Simulation summary

Ta5W2 (space group R-3m) by PET-OMAD-S (machine-learned potential) => incompressibility 200 GPa
EuC2 (space group I4/mmm), +3% biaxial strain in the (001) plane by PBEsol => cell volume per atom 16.5 Å³/atom [experimental value: unstrained EuC2 (C2/c): volume = 18.70 Å³/atom (298 K, diffraction)]
Ti4Si2CN (space group P-3m1) by LDA => density of states within about 0.2 eV of the Fermi energy 0.393 states/eV per atom
PdCu2Sn4 (space group R-3m) by SevenNet-0 (machine-learned potential) => C44 20.48 GPa, VRH Poisson's ratio 0.410, polycrystalline P-wave velocity 3.357 km s⁻¹, shear sound speed (polycrystalline) 1.312 km s⁻¹, Debye temperature from elastic constants 160.1 K